Simulation summary

In5Ga2N7 [R3m] was studied in GFN1-xTB (tight binding), where its elastic constant C44 equals 31.48 GPa, its νH equals 0.318, its estimated Vickers hardness (empirical correlation) equals 5.142 GPa, its longitudinal sound velocity vl (polycrystalline) equals 4.592 km/s, its transverse acoustic velocity vT in polycrystalline form equals 2.374 km/s and its Debye temperature ΘD from the average sound velocity equals 314.4 K.

ordered MnGa0.2Al0.8 [P4/mmm] was studied in r2SCAN meta-GGA (remark: doubtful: the cell is unstable against strain in DFT), where its elastic constant C44 equals 109.3 GPa and its νH equals 0.304.

Ru3PtGa4 [R-3m] was studied in SevenNet-l3i5 (machine-learned potential), where its elastic constant C44 equals 27.28 GPa, its νH equals 0.439, its longitudinal sound velocity vl (polycrystalline) equals 4.480 km/s, its transverse acoustic velocity vT in polycrystalline form equals 1.476 km/s and its Debye temperature ΘD from the average sound velocity equals 206.4 K.

Within PET-OMat-S (machine-learned potential), Fe3CoNi12 [P4/mmm] is found to have an elastic constant C44 of 131.8 GPa, a νH of 0.262, a longitudinal sound velocity vl (polycrystalline) of 5.755 km/s, a transverse acoustic velocity vT in polycrystalline form of 3.269 km/s and a Debye temperature ΘD from the average sound velocity of 487.2 K.

Within SevenNet-0 (machine-learned potential), Nb2Co2In [P4/mbm] is found to have an elastic constant C44 of 35.38 GPa, a νH of 0.406, a longitudinal sound velocity vl (polycrystalline) of 4.828 km/s, a transverse acoustic velocity vT in polycrystalline form of 1.924 km/s and a Debye temperature ΘD from the average sound velocity of 260.3 K.

Within PET-OMat-S (machine-learned potential), Nb4CrFe3 [P4/mmm] is found to have an elastic constant C44 of 49.80 GPa, a νH of 0.367, a longitudinal sound velocity vl (polycrystalline) of 5.590 km/s, a transverse acoustic velocity vT in polycrystalline form of 2.562 km/s and a Debye temperature ΘD from the average sound velocity of 351.7 K.

B2 ruthenium monoaluminide [Pm-3m] was studied in GGA-PBEsol, where its elastic constant C44 equals 137.0 GPa, its νH equals 0.276, its longitudinal sound velocity vl (polycrystalline) equals 6.830 km/s, its transverse acoustic velocity vT in polycrystalline form equals 3.801 km/s and its Debye temperature ΘD from the average sound velocity equals 533.5 K. In experiments on RuAl (Pm-3m), the Poisson's ratio is 0.28 (polycrystal, experimental column of Table 8).

RbK4AuAs2 [R-3m] was studied in MACE-MPA-0 (machine-learned potential), where its elastic constant C44 equals 2.83 GPa, its νH equals 0.342, its longitudinal sound velocity vl (polycrystalline) equals 2.592 km/s, its transverse acoustic velocity vT in polycrystalline form equals 1.270 km/s and its Debye temperature ΘD from the average sound velocity equals 132.2 K.

LiCd2InSe4 [I-42m] was studied in PET-OMAD-S+D3(BJ) (machine-learned potential), where its elastic constant C44 equals 20.01 GPa, its νH equals 0.363, its longitudinal sound velocity vl (polycrystalline) equals 3.431 km/s, its transverse acoustic velocity vT in polycrystalline form equals 1.591 km/s and its Debye temperature ΘD from the average sound velocity equals 180.2 K.

CuMn2Al3 [P4/mmm] was studied in SevenNet-0 (machine-learned potential), where its elastic constant C44 equals 90.18 GPa, its νH equals 0.348, its longitudinal sound velocity vl (polycrystalline) equals 6.358 km/s, its transverse acoustic velocity vT in polycrystalline form equals 3.069 km/s and its Debye temperature ΘD from the average sound velocity equals 433.1 K.

SmFeGe [P4/nmm] was studied in PET-OMat-S (machine-learned potential), where its elastic constant C44 equals 26.91 GPa, its νH equals 0.296, its longitudinal sound velocity vl (polycrystalline) equals 3.940 km/s, its transverse acoustic velocity vT in polycrystalline form equals 2.120 km/s and its Debye temperature ΘD from the average sound velocity equals 262.6 K.

NiWSb2 [P63/mmc] was studied in MACE-MPA-0 (machine-learned potential), where its elastic constant C44 equals 85.02 GPa, its νH equals 0.340, its longitudinal sound velocity vl (polycrystalline) equals 4.071 km/s, its transverse acoustic velocity vT in polycrystalline form equals 2.004 km/s and its Debye temperature ΘD from the average sound velocity equals 250.3 K.

Within PET-OMat-S (machine-learned potential), Sn3Cu2AgS8 [R-3m] is found to have an elastic constant C44 of 6.79 GPa, a νH of 0.367, a longitudinal sound velocity vl (polycrystalline) of 3.913 km/s, a transverse acoustic velocity vT in polycrystalline form of 1.792 km/s and a Debye temperature ΘD from the average sound velocity of 213.9 K.

Within MACE-MPA-0 (machine-learned potential), TiCo3Al2 [P4/mmm] is found to have an elastic constant C44 of 113.8 GPa, a νH of 0.284, a longitudinal sound velocity vl (polycrystalline) of 6.761 km/s, a transverse acoustic velocity vT in polycrystalline form of 3.715 km/s and a Debye temperature ΘD from the average sound velocity of 536.0 K.

Within PET-OMat-S (machine-learned potential), TiTaNbN3 [P3m1] is found to have an elastic constant C44 of 157.6 GPa, a νH of 0.336, a longitudinal sound velocity vl (polycrystalline) of 6.613 km/s, a transverse acoustic velocity vT in polycrystalline form of 3.283 km/s and a Debye temperature ΘD from the average sound velocity of 500.9 K. As measured, TiTaNbN3 (alloy, Fm-3m) has a Debye temperature of 673 K (calorimetric, T^3 term of low-temperature heat capacity).

BaRuSbO6 [P312] was studied in SevenNet-0 (machine-learned potential), where its elastic constant C44 equals 29.51 GPa, its νH equals 0.339, its longitudinal sound velocity vl (polycrystalline) equals 4.838 km/s, its transverse acoustic velocity vT in polycrystalline form equals 2.390 km/s and its Debye temperature ΘD from the average sound velocity equals 317.1 K.

LiSmAg2P2 [P-3m1] was studied in PET-OMat-S (machine-learned potential), where its elastic constant C44 equals 33.00 GPa, its νH equals 0.296, its longitudinal sound velocity vl (polycrystalline) equals 4.370 km/s, its transverse acoustic velocity vT in polycrystalline form equals 2.352 km/s and its Debye temperature ΘD from the average sound velocity equals 297.7 K.

Within r²SCAN+rVV10, RePtS3Se [P3m1] (in the TaPtS3Se lattice) is found to have an elastic constant C44 of 10.30 GPa and a highest spin moment of any atom of 0.721 Bohr magnetons.

Hf3Zr2NbN6 [P3m1] was studied in PET-OMAD-S (machine-learned potential), where its elastic constant C44 equals 134.0 GPa, its νH equals 0.256, its longitudinal sound velocity vl (polycrystalline) equals 6.354 km/s, its transverse acoustic velocity vT in polycrystalline form equals 3.640 km/s and its Debye temperature ΘD from the average sound velocity equals 536.3 K.

Within MACE-MPA-0 (machine-learned potential), Co2AlGa2 [P-3m1] (in the Co2AlSi2 lattice) is found to have an elastic constant C44 of 54.54 GPa, a νH of 0.345, a longitudinal sound velocity vl (polycrystalline) of 6.533 km/s, a transverse acoustic velocity vT in polycrystalline form of 3.180 km/s and a Debye temperature ΘD from the average sound velocity of 459.4 K.

Au3SiTe4 [I-42m] was studied in PET-OMat-S (machine-learned potential), where its elastic constant C44 equals 21.36 GPa, its νH equals 0.366, its longitudinal sound velocity vl (polycrystalline) equals 3.050 km/s, its transverse acoustic velocity vT in polycrystalline form equals 1.401 km/s and its Debye temperature ΘD from the average sound velocity equals 150.7 K.

Within r2SCAN meta-GGA, V2Mn3CoPb2 [R3m] is found to have an elastic constant C44 of 78.35 GPa, a νH of 0.318, a longitudinal sound velocity vl (polycrystalline) of 5.264 km/s, a transverse acoustic velocity vT in polycrystalline form of 2.720 km/s and a Debye temperature ΘD from the average sound velocity of 377.9 K.

Ca2LuPd7P3 [I-4m2] was studied in MACE-MPA-0 (machine-learned potential), where its elastic constant C44 equals 27.19 GPa, its νH equals 0.358, its longitudinal sound velocity vl (polycrystalline) equals 4.292 km/s, its transverse acoustic velocity vT in polycrystalline form equals 2.020 km/s and its Debye temperature ΘD from the average sound velocity equals 259.4 K.

Within PET-OMat-S (machine-learned potential), Dy3Ag3Si2Ge [P-62m] is found to have an elastic constant C44 of 63.86 GPa, a νH of 0.264, a longitudinal sound velocity vl (polycrystalline) of 4.194 km/s, a transverse acoustic velocity vT in polycrystalline form of 2.374 km/s and a Debye temperature ΘD from the average sound velocity of 287.7 K.